Calculated properties

| Compound | Space group | Case | Method | Remark | Result | measured |
|---|---|---|---|---|---|---|
| CuRh3Al4 | Im-3m | - | RPA@r2SCAN | - | energy of formation -0.85 eV per atom | - |
| Na2RuI6 | R-3 | - | r2SCAN+rVV10 | - | elastic constant C44 7.55 GPa; largest spin moment on one atom 1.496 μB; Poisson's ratio (Hill average) 0.285 | - |
| MoP | P63/mmc | - | DFT (r2SCAN) | - | density 7.289 g/cm³; mean distance to the nearest neighbour 2.457 Å; lattice constant a 3.230 Å; lattice constant c 6.402 Å; shortest distance from Mo to another atom 2.457 Å | MoP (P-6m2): density 7.5 g/cm³ |
| Ga2AlAsSb2 | Imm2 | - | LAK | doubtful: it includes the strain energy of another functional's geometry | energy of formation -0.33 eV per atom | - |
| Al4BAs3Bi2 | R3m | - | r2SCAN+D3(BJ)-ATM | - | density of states within about 0.2 eV of the Fermi level 0.057 states/eV per atom | - |
| BaNi3Zn2 | P6/mmm | - | TM | - | density of states within about 0.2 eV of the Fermi level 0.437 states/eV per atom | - |
| MnPd2PtO6 | Cmmm | - | PET-OMat-S (machine-learned potential) | without LO-TO splitting | top optical phonon 680 cm⁻¹ | - |
| ordered Cd0.75Hg0.25Se | R3m | - | SevenNet-0 (machine-learned potential) | - | energy of formation -0.52 eV per atom | - |
| RbOsF6 | R-3 | on the lattice of KOsF6 | DFT (PBEsol) | - | theoretical band gap 1.21 eV | - |
| IrAlCu6 | P4/mmm | - | DFT (r2SCAN) | - | energy of formation -0.06 eV per atom | - |
| FeAsSe | P21/c | - | hybrid DFT (HSE06) | - | lowest optical phonon at the zone centre (negative if imaginary) 128.3 cm⁻¹ | - |
| ordered BaI0.5Cl1.5 | Cm | - | rVV10 | doubtful | mean electron mass 0.56 electron masses | - |
| RhPtAl2 | Fm-3m | - | SevenNet-0 (machine-learned potential) | - | energy of formation -1.04 eV per atom | - |
| BaCaAg4Si4 | Cmmm | - | DFT (PBEsol) | without LO-TO splitting | top optical phonon 407 cm⁻¹ | - |
| Co3Ga2Al | P4/mmm | - | PET-OMat-S (machine-learned potential) | - | shear modulus (Hill average) 71.77 GPa; Young's modulus (Hill average) 189.0 GPa; elastic constant C11 217.3 GPa; elastic constant C12 151.1 GPa; elastic constant C13 147.2 GPa; elastic constant C33 224.1 GPa | - |
| MnSnF6 | Fm-3m | - | hybrid DFT (HSE06) | not the ground state; doubtful: two programs disagree under PBEsol | theoretical band gap 3.86 eV | - |
| SiO2 | C2 | biaxially strained by -0.8% in the (010) plane | DFT (PBEsol) | without LO-TO splitting | top optical phonon 1194 cm⁻¹ | unstrained SiO2 (P42/mnm): highest zone-centre phonon 966.2 cm⁻¹ (Raman) |
| ordered Ba0.5Ca0.5F | R-3m | - | DFT (PBEsol) | - | elastic constant C44 19.60 GPa; Poisson's ratio (Hill average) 0.310; longitudinal speed of sound in a polycrystal 4.301 km/s; transverse speed of sound in a polycrystal 2.256 km/s; elastic Debye temperature 255.1 K | - |
| CaS3 | Aea2 | biaxially strained by -2.25% in the (001) plane | GAM | - | lowest optical phonon at the zone centre (negative if imaginary) 43.92 cm⁻¹; mean electronic relative permittivity 5.032; long-wavelength refractive index (mean over directions) 2.243 | - |
| ordered Hf0.5Zr0.5TaGe | I4mm | - | DFT (r2SCAN) | - | energy of formation -0.67 eV per atom | - |
| Mg2Y2LuIn | P-3m1 | +1.5% (0001) biaxial strain, out-of-plane dimension fixed | hybrid DFT (HSE06) | - | theoretical band gap 0.00 eV | - |
| Cs3FCl2 | P-3m1 | - | SevenNet-0 (machine-learned potential) | - | elastic constant C44 7.90 GPa; Poisson's ratio (Hill average) 0.350; longitudinal speed of sound in a polycrystal 2.481 km/s; transverse speed of sound in a polycrystal 1.192 km/s; elastic Debye temperature 118.5 K | - |
| TlGaSSe | C2/m | uniaxially strained by -1.5% along [100] | hybrid DFT (HSE06) | - | theoretical smallest direct gap 1.508 eV | - |
| NiAs-type MgSe | - | biaxially strained by +1.5% in the (0001) plane | DFT (PBEsol) | without LO-TO splitting | top optical phonon 366 cm⁻¹ | - |